DFT results

1. TmBO3 (#40): DFT-HSE06 (remark: 4f levels left out) calculated minimum direct energy gap 7.19 eV
2. PbMn2O3 (#15): r2SCAN+U mass density 5.82 g/cm3, energy relative to competing phases 75 meV per atom
3. Rb2Au3Tl (Pmma): DFT-PBE average volume per atom 31.2 Å3/atom; vs observed: volume = 28.76 Å³/atom (293 K, diffraction)
4. wurtzite-derived Zn3MoN4: DFT-HSE06 calculated minimum direct energy gap 3.68 eV, mass density 5.93 g/cm3, energy relative to competing phases -69 meV per atom
5. PbB2O3F2 (P31m): DFT-PBE mass density 5.87 g/cm3, energy relative to competing phases 4 meV per atom, cohesion energy 5.77 eV atom⁻¹
6. (H3O)UO2(PO4) (#7): r2SCAN+rVV10 average volume per atom 12.8 Å3/atom
7. Na2BeP (#129): DFT-r2SCAN total magnetic moment per atom 0.00 μB per atom
8. Cs3Mo2Br9 (#160): DFT-r2SCAN mass density 4.40 g/cm3, cohesion energy 3.19 eV atom⁻¹
9. Na3Fe4O8 (P-4): r2SCAN+U maximum atomic magnetic moment μ_max 3.71 Bohr magnetons, net magnetization 0.06 T, energy of the lowest non-ferromagnetic order relative to the ferromagnetic state -223 meV per magnetic atom
10. Eu2O2Te (#139): DFT-r2SCAN total magnetic moment per atom 2.44 μB per atom
11. α-HfNBr: derived from G0W0 with the Bethe-Salpeter equation (from r2SCAN) calculated distance of the optical gap E_opt from 2.1 eV 1.08 eV
12. Ra2GdBiO6 (#225): DFT-r2SCAN average volume per atom 16.7 Å3/atom
13. Na2Ag4S3 (C2/m): DFT-r2SCAN ΔH_f -0.52 eV atom⁻¹
14. Cs5TlTe2S (#38): optB86b-vdW average volume per atom 44.0 Å3/atom
15. Ba2LuCuO4 (#123): DFT-r2SCAN ΔH_f -2.74 eV atom⁻¹
16. Ba4TiP4 (#218): DFT-r2SCAN total magnetic moment per atom 0.00 μB per atom